DFT results

GGA-PBEsol run on BaNi2As2 (space group #12), +2.4% biaxial strain in the (001) plane finished: volume per atom = 20.0 Å3/atom
SevenNet-0 (machine-learned potential) run on Zn3SSeTe (space group #156) finished: incompressibility = 56 GPa
GGA-PBEsol run on stannite-type Cu2MnSnS4 finished: mean density of states in a window of roughly ±0.2 eV centred on EF = 0.107 states/eV per atom, electron spin polarization in an energy window around EF = 18.15 %, maximum local spin moment = 4.625 μB [experimental value: ordered moment 4.28 μB (single crystal, for Mn, 2 K, single-crystal neutron diffraction)]
MS2 run on PtSi (space group #186) (remark: doubtful: it includes the strain energy of another functional's geometry) finished: enthalpy of formation = -0.09 eV/atom [experimental value: PtSi (Pnma): formation enthalpy -120 kJ/mol (298.15 K)]
GGA-PBE run on NbV2MoO6 (space group #146) (remark: doubtful) finished: maximum local spin moment = 1.578 μB
PW91 run on B2 LaZn finished: mean density of states in a window of roughly ±0.2 eV centred on EF = 1.064 states/eV per atom, average Fermi velocity = 4.063 10⁵ m/s
GGA-PBE run on HfZrNbN3 (space group Imm2), +0.8% biaxial strain in the (001) plane finished: mean density of states in a window of roughly ±0.2 eV centred on EF = 0.341 states/eV per atom, E_strain = 2.038 meV/atom, direction-averaged in-plane stress σip (positive for tension) = 3.877 GPa
PET-OMat-S (machine-learned potential) run on HfGeO4 (space group #119) finished: lowest Γ-point phonon frequency excluding acoustic modes (imaginary reported as negative) = 134.5 cm^-1
DFT-LDA run on perovskite LaTiO3 (space group #62) finished: crystallographic density Dx = 6.636 g/cm^3, mean distance to the closest neighbouring atom = 2.070 angstrom, a-axis length = 5.524 angstrom, unit-cell parameter b = 7.774 angstrom, lattice parameter c = 5.472 angstrom, avg. NN distance at the Ti site (6 neighbors) = 1.978 angstrom [experimental value: a = 5.612 Å (polycrystal, powder diffraction, on the paper's own axes)]
SCAN run on LaNi2P2 (space group #139), +2% uniaxial strain along [110] (remark: doubtful: it relaxed to a cell whose proportions differ from the given one's by over 8%) finished: volume per atom = 15.8 Å3/atom [experimental value: unstrained LaNi2P2 (I4/mmm): volume 15.47 Å³/atom (diffraction)]
GGA-PBEsol run on In2O3 (space group #12) finished: calculated min. direct gap = 0.700 eV [experimental value: In2O3 (Ia-3): band gap 2.95 eV (ceramic, diffuse reflectance)]
rigid-ion Morse (force field) run on MgZnO2 (space group #166), +1.2% uniaxial strain along [0001] finished: E_strain = 1.177 meV/atom, σ_uniaxial (tensile > 0) = 3.409 GPa